First-principles data

Q: What does PW91 give for orthorhombic BaO$_6$PbZr$_2$ (space group Pmm2) (+3% biaxial strain in the (001) plane)?
A: The elastic strain energy is 21.75 meV per atom and the average of the two in-plane principal stresses (tension taken as positive) is 7.406 GPa.

Task: estimate the PET-MAD-S 1.6 (machine-learned potential) result for monoclinic Al$_2$NbO$_8$Ta (space group Cm) (+3% uniaxial strain along [100]).
Answer: volume 12.1 Å³/atom

Q: What does HSE06 give for an isolated sheet of O$_5$V$_2$ (-1.5% uniaxial strain along a shortest lattice vector)?
A: The ionization energy is 9.88 eV.

Task: estimate the GGA-PBE result for tetragonal InN$_4$ScY$_2$ (space group I$\bar{4}$m2) (+4.5% biaxial strain in the (001) plane).
Answer: calculated smallest direct gap 0.757 eV

Task: estimate the PET-OMAD-S (machine-learned potential) result for Nb2MoGe2Si4 (space group Cm).
Answer: isotropic shear modulus μ (Hill approximation) 115.5 GPa and E$_{Hill}$ 280.0 GPa

Q: What does GGA-PBEsol give for cubic As$_2$Pt (space group Pa$\bar{3}$)?
A: The isotropic shear modulus μ (Hill approximation) is 91.45 GPa, the E$_{Hill}$ is 229.5 GPa, the C$_{11}$ is 325.0 GPa, the C$_{12}$ is 71.58 GPa and the C$_{44}$ is 73.35 GPa.

Q: What does GGA-PBE give for rhombohedral N$_8$PbSi$_5$ (space group R$\bar{3}$m) (-0.75% biaxial strain in the (0001) plane)?
A: The elastic strain energy is 2.376 meV per atom and the average of the two in-plane principal stresses (tension taken as positive) is -4.668 GPa.

Q: What does GGA-PBEsol give for cubic OsZr (space group Pm$\bar{3}$m)?
A: The ΔE$_f$ is -0.52 eV atom⁻¹.

Q: What does GGA-PBE give for tetragonal As$_2$Bi$_2$GaIn$_3$ (space group P$\bar{4}$m2)?
A: The K$_0$ is 40 GPa.

Task: estimate the GGA-PBE result for trigonal AgCl$_6$Cs$_2$Ga (space group P$\bar{3}$m1) (+2.4% uniaxial strain along [0001], other dimensions held).
Answer: mean nearest-neighbor separation 2.709 Å, shortest Ag–neighbor distance in the first coordination shell 2.804 Å and longest Ag bond length in the first coordination shell 2.804 Å

Task: estimate the mBJ result for Cs2LiScCl6 (space group R-3m).
Answer: hole effective mass (harmonic mean over directions) 2.286 mₑ

Q: What does GGA-PBE give for MnNi9Si2 (space group P4/mmm)?
A: The unit-cell parameter a is 3.524 Å and the lattice constant c is 10.50 Å.

Q: What does PET-OMat-S (machine-learned potential) give for trigonal Ge$_5$Si$_7$ (space group P3m1) (-1.5% biaxial strain in the (10-10) plane)?
A: The volume is 21.2 Å³/atom.

Q: What does LDA give for 2H-CuGaO$_2$?
A: The calculated smallest direct gap is 1.847 eV.
As measured, CuGaO2 (Pna21) has a band gap of 1.47 eV (powder, diffuse reflectance absorption edge).

Q: What does PBE0 give for rhombohedral Al$_4$InSb$_5$ (space group R3m) (at 1 GPa)?
A: The calculated smallest direct gap is 2.227 eV.

Q: What does MACE-MPA-0 (machine-learned potential) give for orthorhombic HfSe$_8$Ti$_3$ (space group Cmmm)?
A: The minimum optical phonon frequency ω$_{min}$ at the Γ point (imaginary modes negative) is -53.95 cm-1.

Q: What does PBE+U give for cubic Fe$_6$Gd$_{12}$Sn (space group Im$\bar{3}$)?
A: The volume is 25.5 Å³/atom.

Task: estimate the GGA-PBE result for hexagonal Co$_3$LaRh$_3$Sn$_4$ (space group P$\bar{6}$m2).
Answer: maximum spin magnetic moment on a single atom 0.520 Bohr magnetons

Task: estimate the GGA-PBEsol result for Sn3Pb3Si2 (space group Pmm2) (at 1 GPa).
Answer: longest Pb bond length in the first coordination shell 2.940 Å and relative volume change -2.207 %

Task: estimate the GGA-PBEsol result for trigonal Cd$_5$HgS$_5$Se (space group P3m1).
Answer: hole effective mass (harmonic mean over directions) 0.227 mₑ

Q: What does SCAN give for monoclinic InN$_8$Sc$_6$Y (space group C2/m) (remark: doubtful: it includes the strain energy of another functional's geometry)?
A: The ΔE$_f$ is -1.87 eV atom⁻¹.

Q: What does LDA give for MgZnSi2N4 (space group P21) (-1.5% uniaxial strain along [001]) (remark: doubtful)?
A: The hole effective mass (harmonic mean over directions) is 1.268 mₑ.

Q: What does r²SCAN give for orthorhombic K$_2$Se$_3$ (space group Cmc2$_1$)?
A: The volume is 30.9 Å³/atom.
In the lab, K2Se3 (Cmc21) shows a volume of 30.89 Å³/atom (diffraction).

Task: estimate the GGA-PBEsol result for orthorhombic Hg$_3$Pt$_3$SnZn (space group Pmm2).
Answer: calculated bandgap 0.00 eV

Q: What does r²SCAN give for tetragonal O$_5$TaV (space group I4mm) (remark: doubtful: it includes the strain energy of another functional's geometry)?
A: The ΔE$_f$ is -2.57 eV atom⁻¹.

Task: estimate the GFN1-xTB (tight binding) result for trigonal Al$_2$As$_3$Ga$_4$P$_3$ (space group P3m1).
Answer: isotropic shear modulus μ (Hill approximation) 31.23 GPa, E$_{Hill}$ 79.55 GPa, C$_{11}$ 106.3 GPa, C$_{12}$ 43.14 GPa, C$_{13}$ 25.22 GPa and C$_{33}$ 127.4 GPa

Task: estimate the GGA-PBEsol result for monoclinic Al$_5$GaP$_6$ (space group Cm).
Answer: hole effective mass (harmonic mean over directions) 0.318 mₑ

Q: What does PET-OMat-S (machine-learned potential) give for trigonal CoTe$_2$Zn (space group P$\bar{3}$m1) (-0.75% uniaxial strain along [11-20])?
A: The volume is 20.5 Å³/atom.

Task: estimate the rSCAN result for rhombohedral PbSSeSn (space group R3m) (remark: doubtful: the gap is so narrow that the bands may be inverted).
Answer: hole effective mass (harmonic mean over directions) 0.120 mₑ

Task: estimate the WC result for monoclinic Ge$_6$Si$_5$Sn (space group Cm).
Answer: calculated bandgap 0.35 eV

Q: What does GGA-PBEsol give for trigonal NiPtRu$_2$ (space group P3m1) (remark: doubtful: the k-mesh, or the interpolation on it, may be too coarse)?
A: The near-Fermi-level density of states (DOS, window half-width ≈ 0.2 eV) is 1.295 states/eV per atom.

Q: What does PET-OMAD-S (machine-learned potential) give for rhombohedral Hf$_2$N$_5$Nb$_3$ (space group R$\bar{3}$m)?
A: The volume is 10.8 Å³/atom.